{"compound": "CoCu", "space_group": "No. 156", "system": "+0.5% equibiaxial strain in (0001)", "method": "PBE", "theoretical electronic band gap [eV]": 0.00}
{"compound": "ScIn2GaN4", "space_group": "No. 156", "system": "at 7.5 GPa", "method": "GW (G0W0@PBE)", "theoretical electronic band gap [eV]": 1.63}
{"compound": "Sr2ZrPbO6", "space_group": "No. 25", "system": "at 6 GPa", "method": "PBEsol", "effective mass of electrons [m_e]": 0.28}
{"compound": "PbO", "system": "free-standing 2D crystal, at the lattice parameters of SnO", "method": "HSE06", "CBM depth below vacuum [eV]": 1.61}
{"compound": "GeSiN2O", "space_group": "No. 4", "system": "(100) biaxial strain, ε_∥ = +3%, ε_⊥ = 0", "method": "PBE", "⟨d_NN⟩ [Å]": 1.723, "minimum first-shell distance around Si [Å]": 1.649, "longest Si–X distance (X = first-shell neighbor) [Å]": 1.765}
{"compound": "W3MoO12", "space_group": "Amm2", "method": "PBEsol", "longest O–X distance (X = first-shell neighbor) [Å]": 1.901}
{"compound": "Sn2GeSi", "space_group": "No. 25", "system": "+2% equibiaxial strain in (001)", "method": "LDA", "remark": "without LO-TO splitting", "highest phonon wavenumber at q = 0 (without LO–TO splitting) [cm^-1]": 332}
{"compound": "AlB7N8", "space_group": "No. 25", "method": "PBE+D3(BJ)", "theoretical electronic band gap [eV]": 2.23}
{"compound": "SnSi2O6", "space_group": "C2", "system": "+1.6% biaxial strain in the (001) plane", "method": "LDA", "theoretical minimum direct band gap [eV]": 3.417}
{"compound": "MgZn3O4", "space_group": "No. 6", "system": "at 6 GPa", "experiment": "MgZn3O4 (alloy, P63mc): band gap 3.83 eV (film, optical absorption)", "method": "GW (G0W0@PBE)", "theoretical minimum direct band gap [eV]": 2.617}
{"compound": "K2Li2GeSe4", "space_group": "Fddd", "method": "PBE", "crystal density [g/cm3]": 3.229, "⟨d_NN⟩ [Å]": 2.643, "lattice constant a [Å]": 6.655, "lattice parameter b [Å]": 13.85, "unit cell dimension c [Å]": 21.45, "average distance from the Li site to its 2 nearest neighbors [Å]": 2.538}
{"compound": "Au2GaAlO4", "space_group": "No. 164", "system": "at the lattice parameters of In2GaAlO4", "method": "PBEsol", "remark": "doubtful", "density of states N(E) averaged over approximately E_F ± 0.2 eV [states/eV per atom]": 0.082}
{"compound": "HfTa2Ge6", "space_group": "No. 21", "system": "(100) biaxial strain, ε_∥ = -3%, ε_⊥ = 0", "method": "r2SCAN", "density of states N(E) averaged over approximately E_F ± 0.2 eV [states/eV per atom]": 0.222, "strain energy per atom [meV per atom]": 43.40, "average of the two in-plane principal stresses (tension taken as positive) [GPa]": -14.94}
{"compound": "LuTaO4", "space_group": "No. 115", "experiment": "LuTaO4 (P2/c): volume 11.92 Å³/atom (diffraction)", "method": "r2SCAN", "V/N [Å³/atom]": 11.2}
{"compound": "VWN2", "space_group": "No. 38", "method": "vdW-DF-cx", "density of states N(E) averaged over approximately E_F ± 0.2 eV [states/eV per atom]": 0.484}
{"compound": "Ru5Cu2Al3", "space_group": "No. 10", "system": "at 15 GPa", "method": "PW91", "theoretical electronic band gap [eV]": 0.00}
{"compound": "Y2AlSi2", "space_group": "No. 71", "method": "r2SCAN", "density of states N(E) averaged over approximately E_F ± 0.2 eV [states/eV per atom]": 0.442}
{"compound": "InBN2", "space_group": "No. 160", "method": "PBEsol", "effective mass of electrons [m_e]": 0.17}
{"compound": "SnBi2Sb2Te7", "space_group": "P-3m1", "method": "HSE06@PBE", "remark": "doubtful: the step to a band edge, which was taken from another method's bands, may not hold here", "theoretical electronic band gap [eV]": 0.29}
{"compound": "Pb2CdI6", "space_group": "No. 156", "method": "PBE+D3(BJ)", "V/N [Å³/atom]": 39.4}
{"compound": "TaNbBi2", "space_group": "No. 8", "method": "PET-OMAD-S (machine-learned potential)", "VRH shear modulus G [GPa]": 42.71, "isotropic Young's modulus in the Voigt–Reuss–Hill (VRH) scheme [GPa]": 114.3, "Poisson's ratio (Voigt–Reuss–Hill average)": 0.338, "polycrystalline longitudinal sound velocity [km s⁻¹]": 3.688, "transverse wave speed c_T in a polycrystalline solid [km s⁻¹]": 1.826, "θ_D from elastic constants [K]": 216.4}
{"compound": "TaSi3C2Ge2", "space_group": "P3m1", "method": "PET-OMat-S (machine-learned potential)", "remark": "doubtful: it includes the strain energy of another functional's geometry", "ΔH_f [eV per atom]": 0.19}
{"compound": "PtIrGeSi", "space_group": "Pmn21", "system": "+2% uniaxial strain along [010]", "method": "PBEsol", "V/N [Å³/atom]": 15.2}
{"compound": "Ti4WC5", "space_group": "No. 166", "system": "under uniaxial strain of -1% in the [0001] direction", "method": "PBEsol", "V/N [Å³/atom]": 9.9}
{"compound": "MgCuZn2O4", "space_group": "No. 6", "method": "MACE-MPA-0 (machine-learned potential)", "lowest optical-branch frequency at the BZ center (negative for an imaginary mode) [cm^-1]": 84.84}
{"compound": "PtCdAl2", "space_group": "No. 164", "method": "PBEsol", "crystal density [g/cm3]": 7.612, "⟨d_NN⟩ [Å]": 2.565, "lattice constant a [Å]": 4.107, "unit cell dimension c [Å]": 5.397, "average distance from the Cd site to its 8 nearest neighbors [Å]": 2.927}
{"compound": "ZrWC2", "space_group": "Pmm2", "system": "-1% uniaxial strain along [001]", "method": "WC", "density of states N(E) averaged over approximately E_F ± 0.2 eV [states/eV per atom]": 0.751, "average band velocity magnitude at E_F [10⁵ m/s]": 2.955}
{"compound": "Nb2Se2STe", "system": "free-standing 2D crystal, +2% in-plane uniaxial strain perpendicular to the shortest lattice vector, other dimensions fixed", "method": "PBE", "density of states N(E) averaged over approximately E_F ± 0.2 eV [states/eV per atom]": 0.839, "strain energy per atom [meV per atom]": 3.758, "σ_2D (uniaxial, tensile positive) [N/m]": 1.690}
{"compound": "cubic VC", "system": "at 12 GPa", "experiment": "VC (NaCl type, Fm-3m) at ambient pressure: a = 4.18 Å; VC (face-centred cubic, Fm-3m) at ambient pressure: density 5.77 g/cm³", "method": "PBEsol", "lattice constant a [Å]": 4.082, "crystal density [g/cm3]": 6.148, "⟨d_NN⟩ [Å]": 2.041, "minimum first-shell distance around C [Å]": 2.041, "longest C–X distance (X = first-shell neighbor) [Å]": 2.041, "change in cell volume [%]": -3.393}
{"compound": "Sc2O3", "space_group": "No. 167", "experiment": "Sc2O3 (cubic, Ia-3): band gap 6.0 eV", "method": "r2SCAN", "theoretical minimum direct band gap [eV]": 4.918}
{"compound": "WRe2SnTe8", "space_group": "No. 6", "method": "PBE+D3(BJ)", "ΔH_f [eV per atom]": 0.08}
{"compound": "HfTaVSi6", "space_group": "No. 3", "method": "MACE-MPA-0 (machine-learned potential)", "lowest optical-branch frequency at the BZ center (negative for an imaginary mode) [cm^-1]": 114.4}